First-principles data

PBEsol+SOC predicts that NiLi2CuO4 (P2/m) has a magnetic moment per atom of 0.32 μB/atom.

PET-MAD-S 1.6 (machine-learned potential) gives Ta2Co (I4/mcm) (-1% biaxial strain in the (110) plane) an average volume per atom of 15.2 Å3/atom. When unstrained Ta2Co (I4/mcm) is measured, the volume is 15.49 Å³/atom (diffraction).

DFT (PBEsol) gives VNi2Al (P4/mmm) a lowest optical-branch frequency at the BZ center (negative for an imaginary mode) of 168.0 cm⁻¹.

DFT (PBEsol) predicts that Y₅P₄Sb (R-3m, rhombohedral) (-3% (10-10) biaxial strain) has a density of states N(E) averaged over approximately E_F ± 0.2 eV of 0.170 states/eV per atom, an energy difference ΔE with respect to the unstrained lattice of 22.46 meV/atom and a mean in-plane stress (negative in compression) of -5.229 GPa.

DFT (r2SCAN) gives hafnium dodecaboride (HfB₁₂) (Fm-3m, cubic) a density of states N(E) averaged over approximately E_F ± 0.4 eV of 0.093 states/eV per atom, a G_Hill of 214.3 GPa, an E_VRH of 497.1 GPa, a stiffness matrix element C11 of 447.5 GPa, a stiffness matrix element C12 of 141.2 GPa and a stiffness matrix element C44 of 268.5 GPa.

hybrid DFT (HSE06) gives Fe₂WCSn (P4/mmm, tetragonal) (under biaxial strain of +2% in the (001) plane, other dimensions fixed) a density of states N(E) averaged over approximately E_F ± 0.2 eV of 0.281 states/eV per atom, a spin polarization ratio near the Fermi energy of -76.69 % and a largest local spin magnetic moment μ_spin of 2.538 Bohr magnetons.

BEEF-vdW predicts that Ba2ScFeO6 (P4/mmm) (spins parallel) has a largest local spin magnetic moment μ_spin of 2.532 Bohr magnetons.

r2SCAN+D3(BJ) gives SbGaSe₂Te (R3m, rhombohedral) an average volume per atom of 25.9 Å3/atom.